Calculated properties

At the r²SCAN+U level, SrFeSiO4 (Cc) shows a magnetization M of 0.0 Bohr magnetons per atom. At the r2SCAN level, AgCsH2 (I4/mcm) shows a magnetization M of 0.0 Bohr magnetons per atom. According to r²SCAN+U, K2NiF4-type CrSr2O4 has a cell volume per atom of 13 Å3/atom. Measurements on CrSr2O4 (Pna21) find a volume of 14.80 Å³/atom (diffraction). At the r²SCAN+rVV10 level, SiF (P-3m1) shows a ρ of 2.16 g cm⁻³, an E_compound − E_competing phases of 332 meV per atom and an E_coh of 4.64 eV/atom. At the r²SCAN+rVV10 level, Fe2MnS4 (R3m) shows a maximum magnetic moment on an individual atom of 3.87 Bohr magnetons, a saturation magnetization of 0.43 T, a magnitude of the spin polarization at the Fermi level of 5 % and an energy by which FM order is favored over the best competing order of -239 meV per magnetic atom. At the PBE level, Zr3YS6 (P6_322) shows an E_form of -1.7 eV/atom. At the PBE level, CrV2Si (P4_2/mmc) shows a magnetization M of 0.0 Bohr magnetons per atom. According to r2SCAN, MgCo6P4 (P-6m2) has a B0 of 213 GPa. At the PBE level, double perovskite IrNiSr2O6 (P2_1/c) shows a computed minimum direct band gap of 0.25 eV. According to r²SCAN+rVV10, KBeP (P4/nmm) has a computed minimum direct band gap of 1.58 eV. According to r2SCAN, Mn3NiMg2O8 (C2/m) has a cell volume per atom of 10 Å3/atom. According to r2SCAN, BaCuScS3 (Cmcm) has an E_form of -1.9 eV/atom.